When the (110) facet of monoclinic CsPdBr3 (cesium palladium bromide) (C2/c, #15) (19.0 Å film) is calculated with N12, the electron affinity is 3.95 eV.
We ran MS-B86bl on the (11-20) facet of trigonal BaCu2Se2 (barium copper selenide) (P-3m1, #164) (8.3 Å film) and found that its ionization energy is 3.18 eV.
When tetragonal ZrNi2Si2 (zirconium nickel silicide) (I4/mmm, #139) is calculated with OFR2, the density of states within about 0.4 eV of the Fermi level is 0.609 states/eV per atom.
When the (100) facet of tetragonal ErFe2Si2 (erbium iron silicide) (I4/mmm, #139) (7.8 Å film) is calculated with PBEsol, the mean distance to the nearest neighbour is 2.370 Å, the distance between the film's outermost nuclei is 6.129 Å and the shortest distance between two atoms is 2.225 Å.
When the (10-10) surface of ScMnGe (P-62m) (16.9 Å film) is calculated with PBEsol, the work function is 3.50 eV.
We ran PBEsol on orthorhombic MgP2 (magnesium phosphide) (Pna21, #33) and found that its volume is 22.9 Å³/atom.
When monoclinic intermetallic Mg4FePt5Pd4 (C2/m, #12) (close pair) is calculated with PBEsol, the density of states within about 0.4 eV of the Fermi level is 0.581 states/eV per atom, the spin polarisation near the Fermi level is -21.35 %, the net spin moment of the cell is 7.058 μB, the largest spin moment on one atom is 3.027 μB and the interaction energy of the pair (negative for attraction) is 0.146 eV.
We ran HSE06 on an As(Pd) center in fcc palladium (1 in 27) and found that its substitution energy is -1.87 eV.
Measurements on bulk NaAsS2 (P21/c) find a band gap of 2.23 eV. We ran PBEsol on monoclinic NaAsS2(001) surface (C2/c, #15) (11.0 Å film) and found that its theoretical smallest direct gap is 0.910 eV.
When tetragonal intermetallic Y8Ti(101) surface (I4/mmm, #139) (8.8 Å film) is calculated with HSE06 (remark: doubtful: it includes the strain energy of another functional's geometry), the surface energy is 0.97 J/m2.
When a two-dimensional crystal of rhombohedral HfSeHBr (R3m, #160) (1 layer) is calculated with r²SCAN+D3(BJ), the energy of formation is -1.28 eV/atom.
When tetragonal Sr2NiTaO6 (strontium nickel tantalum oxide) (I4/m, #87) is calculated with WC, the density of states within about 0.4 eV of the Fermi level is 0.176 states/eV per atom, the spin polarisation near the Fermi level is 57.94 % and the largest spin moment on one atom is 0.813 μB.
When a P(Se) center in monoclinic ReTa3S6Se2 (Cm, #8) (1 in 4) is calculated with vdW-DF-cx, the density of states within about 0.4 eV of the Fermi level is 0.351 states/eV per atom.
We ran PBEsol on the (100) facet of tetragonal YNiCuSi2 (yttrium nickel copper silicide) (I-4m2, #119) (5.9 Å film) and found that its density of states within about 0.2 eV of the Fermi level is 0.676 states/eV per atom.
When rhombohedral intermetallic PtNi2Cu3(0001) surface (R-3m, #166) (12.5 Å film) is calculated with r²SCAN (remark: doubtful), the spin polarisation near the Fermi level is -56.90 %.
When a Vac(Ti)× center in orthorhombic TiSiGe (Fdd2, #43) (36-atom cell, from the pure elements) is calculated with SCAN (remark: doubtful: it includes the strain energy of another functional's geometry), the defect formation energy is 3.80 eV.
We ran PBEsol on the (10-10) surface of Hf2VN3 (P-3m1) (10.8 Å film) (remark: doubtful) and found that its work function is 3.94 eV.
We ran r²SCAN+D3(BJ)-ATM on a Cu(Si) center in ilmenite-type zinc metasilicate (1 in 8) and found that its theoretical widest gap near the Fermi level is 3.175 eV and its theoretical gap between filled and empty levels is 0.000 eV.
When a Vac(As)× center (site 1 of 2) in rhombohedral Y8SiAs4S3 (R-3m, #166) (32-atom cell, from the pure elements) is calculated with PBEsol, the defect formation energy is 3.52 eV.
We ran PBEsol on orthorhombic GaInPAs(010) surface (Pmm2, #25) (10.2 Å film) and found that its surface energy is 0.66 J/m2.
When a Vac(Ru)× center in tetragonal intermetallic Sc3RuPd2 (P4/mmm, #123) (24-atom cell, from the pure elements) is calculated with MS0 (remark: doubtful: it includes the strain energy of another functional's geometry), the defect formation energy is 1.81 eV.
When orthorhombic ScTeSe (Cmcm, #63) is calculated with PBEsol, the bulk modulus is 46 GPa.
We ran optPBE-vdW on a Sb(Ag) center in monoclinic RhAgTe4 (rhodium silver telluride) (P2/m, #10) (1 in 4) and found that its density of states within about 0.4 eV of the Fermi level is 0.429 states/eV per atom.
We ran MACE-MPA-0+D3(BJ) (machine-learned potential) on cubic zinc gallium selenide (Fd-3m, #227) and found that its energy of formation is -0.54 eV/atom.
We ran HSEsol on the (10-10) facet of hexagonal MnFeSi (manganese iron silicide) (P-62m, #189) (10.9 Å film) (remark: doubtful) and found that its work function is 4.38 eV.
When the (100) facet of tetragonal BaCoSi (barium cobalt silicide) (P4/nmm, #129) (7.8 Å film) is calculated with r²SCAN+rVV10, the net moment is 0.11 μB/atom.
When rhombohedral intermetallic NiAuSn6 (R-3, #148) is calculated with PET-OMat-S (machine-learned potential) (remark: without LO-TO splitting), the top optical phonon is 207 cm-1.
We ran r²SCAN on triclinic Ga5InPAs5 (P1, #1) and found that its energy of formation is -0.44 eV/atom.
We ran optB88-vdW on a Vac(Ta)× center in trigonal TiTaGe (titanium tantalum germanide) (P31m, #157) (27-atom cell) and found that its density of states within about 0.4 eV of the Fermi level is 0.628 states/eV per atom.
When a Nb(As) center (3-fold site) in monoclinic arsenic triselenide (C2/m, #12) (1 in 12) is calculated with rVV10 (remark: doubtful), the substitution energy is -0.46 eV.
We ran PBEsol on the (110) facet of cubic Fr2TlAlF6 (francium thallium aluminum fluoride) (Fm-3m, #225) (12.9 Å film) and found that its surface energy is 0.25 J/m2.
When trigonal AlInBP3(11-20) surface (P3m1, #156) (5.6 Å film) is calculated with rMS-RPBEl, the electron affinity is 4.09 eV.